Simulation summary

Compound & Symmetry & Case & Theory & Remark & Calculated VBM–CBM gap [eV] & measured \\
\hline
Al₃Co & Pm3̄m & - & MS2 & - & 0.00 & - \\
fluorite-type MgF2 & Fm-3m & - & r2SCAN+D4 & - & 7.37 & MgF2 (P42/mnm): band gap = 12.2 eV \\
ZrO₂ & Pca2₁ & (100) surface, 10.5 Å thick & HSE06@PBE & - & 5.46 & bulk ZrO2 (phase not stated): band gap = 5.8 eV (indirect) \\
ordered WSe₁.₅S₀.₅ & Cm & - & vdW-DF & - & 0.99 & - \\
ordered In₀.₄Ga₀.₂Al₀.₄P₀.₄As₀.₆ & Pm & - & WC & - & 0.67 & - \\
PbGeTi₂O₆ & I4mm & - & DFT-r2SCAN & - & 1.80 & - \\
wurtzite GaAs & P63mc & (11-20) surface, 4.0 Å film & DFT-r2SCAN & - & 2.05 & bulk GaAs (phase not stated): band gap = 1.4 eV (cesiated surface) \\
ordered In₀.₆Ga₀.₄P₀.₆As₀.₄ & R3m & - & DFT-PBEsol & doubtful: the gap is so narrow that the bands may be crossed or inverted & 0.06 & - \\
Ti2NiSn & Ama2 & (100) surface, 6.8 Å film & DFT-PBEsol & - & 0.00 & - \\
TaTiRu2 & P4/mmm & (110) surface, 8.8 Å film & DFT-PBE & - & 0.00 & - \\
ScSbSe₂Te & R3m & - & PBE+D3(BJ) & - & 0.28 & - \\
PtPdGe₂ & Pmn2₁ & (100) surface, 5.5 Å thick & AM05 & - & 0.00 & - \\
rutile TiO₂ & P4₂/mnm & (100) surface, 4.6 Å thick & rSCAN & - & 3.72 & bulk TiO2 (rutile, P42/mnm): band gap = 3.0 eV (direct) \\
KAgO2 & P21/c & - & DFT-HSE06 & - & 2.03 & - \\
BaSb₂ & C2/m & - & DFT-PBE & - & 0.00 & - \\
rocksalt ScP & Fm3̄m & - & vdW-DF-cx & - & 0.00 & band gap = 1.1 eV \\
skippenite (Bi₂Se₂Te) & - & - & r2SCAN+D4 & - & 0.80 & Bi2Se2Te (alloy, R-3m): band gap = 0.25 eV (ARPES at 10-80 K) \\
ScInAlGaO6 & R3 & - & DFT-PBE & - & 3.24 & - \\
BaZnPF & P4/nmm & (100) surface, 4.2 Å thick & vdW-DF2 & - & 1.22 & - \\
ordered Ga₀.₅Al₀.₅N & R3m & (112̄0) surface, 7.8 Å thick & HSEsol & - & 3.14 & - \\
MgCd₂Zn₃O₆ & Cm & - & PBE+D4 & - & 0.52 & - \\
ordered InSe₀.₅S₀.₅ & R3m & nanosheet, N = 3 layers & rev-vdW-DF2 & - & 0.92 & - \\
YNbO₄ & P2/c & - & HSE06@PBE & - & 5.42 & YNbO4 (C2/c): optical gap = 4.4 eV (luminescence excitation spectrum) \\
ordered Mg₀.₂₅Zn₀.₇₅O & Amm2 & - & HSE06@PBE & - & 3.01 & Mg0.25Zn0.75O (alloy, wurtzite, P63mc): band gap = 3.8 eV (film, 300 K, optical absorption) \\